Task: estimate the DFT-PBE result for ordered Mg0.25Cd0.75S0.5Te0.5 (No. 156).
Answer: Hill-averaged shear modulus GH 14.90 GPa, Young's modulus E in the Hill approximation 39.96 GPa, C11 62.17 GPa, C12 32.63 GPa and C13 29.09 GPa

Q: What does DFT-PBEsol give for TaSbO5 (I4mm)?
A: The calculated minimum direct band gap is 1.756 eV.

Q: What does DFT-PBE give for scheelite-type NaO4I (No. 88) (-3% equibiaxial strain in (001))?
A: The minimum optical phonon frequency ω_min at the Γ point (imaginary modes negative) is 77.14 1/cm, the ε∞ (isotropic average) is 3.186 and the orientationally averaged refractive index in the long-wavelength limit is 1.785.
In experiments on unstrained NaO4I (H0_4, tetragonal, I41/a), the refractive index is 1.705 (at 589 nm, in the basal plane).

Task: estimate the DFT-PBE result for CaGa4O7 (No. 15) (-1% equibiaxial strain in (001)) (remark: doubtful).
Answer: hole effective mass (harmonic mean over directions) 1.791 m₀

Task: estimate the DFT-HSE06 result for orthorhombic perovskite BaTiO3.
Answer: calculated Eg 3.74 eV
Experiment gives BaTiO3 (P4mm) a band gap of 3.3 eV.

Q: What does HSE06@PBE give for SnSSe (No. 8) (+1.6% equibiaxial strain in (001))?
A: The calculated minimum direct band gap is 1.501 eV.

Q: What does vdW-DF2 give for Li2PdIn (No. 216)?
A: The density of states at the Fermi energy is 0.408 states/eV per atom and the average electron speed at the Fermi level is 8.172 10⁵ m/s.

Q: What does DFT-r2SCAN give for Ti3Hf2C2N3 (No. 44) (biaxially strained by +2% in the (001) plane, cell otherwise fixed) (remark: doubtful)?
A: The E_strain is 16.74 meV atom⁻¹.

Q: What does DFT-HSE06 give for h-BN (No. 194) ([11-20]–[1-100] shear strain: +3.38%)?
A: The calculated Eg is 4.74 eV.
Measurements on unstrained BN (hexagonal, P63/mmc) find a band gap of 6.0 eV.

Q: What does vdW-DF-cx give for GaVCGe (No. 156)?
A: The total magnetic moment per atom is 0.12 Bohr magnetons per atom.

Task: estimate the DFT-PBEsol result for RbBr2Cl (No. 123).
Answer: mass per unit volume 2.796 g cm⁻³, nearest-neighbor distance averaged over all atoms 2.704 Å, unit cell dimension a 4.556 Å, lattice parameter c 8.032 Å and average nearest-neighbor distance at the 4-coordinate Rb site 3.222 Å

Q: What does PBE+D3(BJ) give for ZnPb3O4 (No. 99) (uniaxial strain ∥ [100]: +0.5%)?
A: The lattice parameter c is 9.096 Å, the mass per unit volume is 8.488 g cm⁻³, the nearest-neighbor distance averaged over all atoms is 2.224 Å, the minimum first-shell distance around O is 2.034 Å, the maximum distance from O to its first-shell neighbors is 2.357 Å and the mean ε_trans is -0.256 %.

Q: What does DFT (LDA) give for Co3NiGe4 (No. 146) (remark: doubtful: the k-mesh, or the interpolation on it, may be too coarse)?
A: The N(E) within ~0.2 eV of EF is 0.424 states/eV per atom.

Q: What does Stillinger-Weber (force field) give for Zn3HgSe4 (Pm)?
A: The mean atomic volume is 24.0 Å³/atom.

Q: What does PET-OMat-S (machine-learned potential) give for CuPt-ordered In0.5Ga0.5As (+1.2% equibiaxial strain in (0001))?
A: The mean atomic volume is 27.3 Å³/atom.

Q: What does DFT-PBEsol give for C15 HfZn2 (No. 227) ([001]–[110] shear strain: +4.5%)?
A: The nearest-neighbor distance averaged over all atoms is 2.667 Å, the minimum first-shell distance around Zn is 2.516 Å and the maximum distance from Zn to its first-shell neighbors is 2.597 Å.

Q: What does PET-OMat-S (machine-learned potential) give for a 2D sheet of ordered SnS0.5Te0.5 (+1% in-plane biaxial strain)?
A: The minimum optical phonon frequency ω_min at the Γ point (imaginary modes negative) is -105.0 1/cm.

Task: estimate the PBE0@PBE result for CdHgZnS3 (No. 156) (biaxially strained by +2% in the (0001) plane, cell otherwise fixed).
Answer: calculated Eg 2.01 eV

Task: estimate the DFT (LDA) result for ScTaO4 (No. 65) (-1.6% equibiaxial strain in (001)).
Answer: calculated Eg 2.45 eV

Q: What does DFT-PBE give for TiMoN2O2 (No. 12) (remark: doubtful)?
A: The electron effective mass is 0.98 m₀.

Q: What does MACE-MPA-0 (machine-learned potential) give for Cs3NbO8 (No. 121)?
A: The compression modulus is 31 GPa.

Q: What does r²SCAN+rVV10 give for AgTaO3 (No. 167) (uniaxial strain ∥ [1-100]: +4.5%) (remark: doubtful)?
A: The hole effective mass (harmonic mean over directions) is 1.542 m₀.

Task: estimate the DFT-PBEsol result for Fe2PtNi5 (No. 123) (uniaxial strain ∥ [001]: -0.5%).
Answer: mean ε_trans 0.185 %

Task: estimate the DFT-r2SCAN result for ordered In0.875Al0.125P0.875As0.125 (No. 6) (+1.5% equibiaxial strain in (001)).
Answer: unit cell dimension a 7.302 Å, lattice parameter b 4.215 Å, lattice parameter c 13.67 Å, mass per unit volume 4.501 g cm⁻³, nearest-neighbor distance averaged over all atoms 2.525 Å and minimum first-shell distance around In 2.537 Å

Q: What does SevenNet-0 (machine-learned potential) give for SrSnO2S (No. 123)?
A: The Hill-averaged shear modulus GH is 58.00 GPa, the Young's modulus E in the Hill approximation is 146.9 GPa, the C11 is 218.6 GPa, the C12 is 86.30 GPa, the C13 is 38.92 GPa and the C33 is 188.5 GPa.

Q: What does SevenNet-l3i5 (machine-learned potential) give for CoAg (No. 156) (-1% equibiaxial strain in (0001))?
A: The mean atomic volume is 14.2 Å³/atom.

Task: estimate the MACE-MPA-0 (machine-learned potential) result for LiGaS2 (No. 160).
Answer: mean atomic volume 18.1 Å³/atom
Measurements on LiGaS2 (Pna21) find a volume of 20.01 Å³/atom (diffraction).

Q: What does MACE-MPA-0 (machine-learned potential) give for LaSbO3 (No. 11) (remark: without LO-TO splitting)?
A: The highest-frequency Γ mode without LO–TO splitting is 636 1/cm.

Q: What does rigid-ion Morse (force field) give for GeO2 (Pccn) (+1.5% biaxial strain in the (001) plane)?
A: The mean atomic volume is 17.0 Å³/atom.
When unstrained GeO2 (P42/mnm) is measured, the volume is 9.26 Å³/atom (diffraction).

Task: estimate the PET-OMAD-S (machine-learned potential) result for ordered Cs0.6Rb0.4Br0.4I0.6 (No. 139) (uniaxial strain ∥ [001]: +2.4%).
Answer: mean atomic volume 50.2 Å³/atom

Task: estimate the DFT-PBE result for Sr3CrN3 (No. 176).
Answer: unit cell dimension a 7.826 Å, lattice parameter c 5.253 Å, mass per unit volume 4.254 g cm⁻³, nearest-neighbor distance averaged over all atoms 2.136 Å, minimum first-shell distance around N 1.727 Å and maximum distance from N to its first-shell neighbors 1.727 Å
Experimentally, Sr3CrN3 (P63/m) has a = 7.724, c = 5.249 Å (single crystal, single-crystal X-ray diffraction).

Q: What does SevenNet-0 (machine-learned potential) give for ordered Hf0.25Ti0.75Si (No. 6) (-2% equibiaxial strain in (001))?
A: The E_strain is 8.193 meV atom⁻¹ and the half-trace of the in-plane stress tensor (compression negative) is -4.382 GPa.